{"formula": "Fe2TaGe", "sg": "Fm-3m", "xc": "DFT-PBEsol", "enthalpy of formation [eV atom⁻¹]": -0.31}
{"formula": "Cd4N2BrI", "sg": "R-3m", "case": "on the lattice of Ca4N2BrI", "xc": "B3LYP+SOC", "remark": "doubtful: the k-points may have missed a band edge, or a crossing of bands", "theoretical min. direct gap [eV]": 0.353}
{"formula": "ZrNb2C2", "sg": "R-3m", "case": "on the lattice of TaNb2C2", "xc": "vdW-DF-cx", "theoretical band gap Eg [eV]": 0.00}
{"formula": "epsilon-tricobalt nitride", "xc": "optB88-vdW", "net magnetization [μ_B/atom]": 0.56}
{"formula": "CsScS2", "sg": "C2/c", "xc": "DD-r2SCANH+SOC", "theoretical min. direct gap [eV]": 4.988}
{"formula": "BaSe", "sg": "P63/mmc", "xc": "PET-OMat-S (machine-learned potential)", "cell volume per atom [Å^3/atom]": 37.0, "experimental value": "BaSe (Fm-3m): volume 35.94 Å³/atom (diffraction)"}
{"formula": "ZnHOF", "sg": "Pmn21", "xc": "DFT (LDA)", "remark": "doubtful: it includes the strain energy of another functional's geometry", "E − E(R3m) [meV/atom]": -5.95}
{"formula": "K2PI5", "sg": "I4mm", "xc": "DFT (r2SCAN)", "cell volume per atom [Å^3/atom]": 43.7}
{"formula": "BaPdZnGa", "sg": "Cm", "xc": "hybrid DFT (HSE06)", "near-Fermi-level density of states (DOS, window half-width ≈ 0.4 eV) [states/eV per atom]": 0.493}
{"formula": "BaTa2S6", "sg": "P-31m", "xc": "DFT (r2SCAN)", "cell volume per atom [Å^3/atom]": 26.6}
{"formula": "IrPtSi2", "sg": "Pmn21", "xc": "v2-sregTM", "near-Fermi-level density of states (DOS, window half-width ≈ 0.2 eV) [states/eV per atom]": 0.130}
{"formula": "CsLuSSe", "sg": "R3m", "xc": "PET-OMAD-S (machine-learned potential)", "cell volume per atom [Å^3/atom]": 28.4}
{"formula": "MgZnS2", "sg": "I-42d", "case": "+3% uniaxial strain along [110]", "xc": "vdW-DF-cx", "min. optical phonon freq. at Γ (imag. as negative) [1/cm]": 90.58}
{"formula": "Ba2CuO2I", "sg": "R-3m", "xc": "DFT (r2SCAN)", "remark": "without LO-TO splitting", "highest Γ-point phonon frequency [1/cm]": 646}
{"formula": "RuNi2Ge3", "sg": "P4/mmm", "xc": "DFT-PBEsol", "near-Fermi-level density of states (DOS, window half-width ≈ 0.2 eV) [states/eV per atom]": 0.316, "Voigt–Reuss–Hill shear modulus [GPa]": 39.74, "isotropic Young's modulus in the Voigt–Reuss–Hill (VRH) scheme [GPa]": 111.1, "elastic stiffness c11 [GPa]": 268.4, "elastic stiffness c12 [GPa]": 154.3, "elastic stiffness c13 [GPa]": 136.5}
{"formula": "Ca2Ga3Al", "sg": "Cm", "xc": "DFT (LDA)", "enthalpy of formation [eV atom⁻¹]": -0.53}
{"formula": "TiVRuC", "sg": "P-3m1", "xc": "DFT (r2SCAN)", "lattice parameter a [Å]": 2.912, "cell parameter along the c axis [Å]": 12.99, "density [g/cm^3]": 7.379, "mean nearest-neighbour (NN) spacing [Å]": 2.200}
{"formula": "Sc2ZrInO", "sg": "P4/mmm", "xc": "vdW-DF2", "cell volume per atom [Å^3/atom]": 19.0}
{"formula": "Sn3Ge2", "sg": "Imm2", "xc": "DFT (r2SCAN)", "near-Fermi-level density of states (DOS, window half-width ≈ 0.2 eV) [states/eV per atom]": 0.065}
{"formula": "Nb5In", "sg": "P4/mmm", "case": "+1.2% biaxial strain in the (001) plane", "xc": "DFT (r2SCAN)", "near-Fermi-level density of states (DOS, window half-width ≈ 0.2 eV) [states/eV per atom]": 0.744, "total energy per atom referenced to zero strain [meV/atom]": 4.104, "average in-plane stress (tensile positive) [GPa]": 3.059}
{"formula": "Cs2RbTlF4", "sg": "P2/m", "xc": "DFT (r2SCAN)", "enthalpy of formation [eV atom⁻¹]": -2.60}
{"formula": "Hg2MgZn3S6", "sg": "Cm", "xc": "MACE-MPA-0 (machine-learned potential)", "cell volume per atom [Å^3/atom]": 22.9}
{"formula": "TiMoN", "sg": "P4/nmm", "case": "on the lattice of HfMoN", "xc": "SG4", "near-Fermi-level density of states (DOS, window half-width ≈ 0.2 eV) [states/eV per atom]": 0.632}
{"formula": "TiAgNiAl", "sg": "F-43m", "xc": "DFT-PBEsol", "incompressibility [GPa]": 153}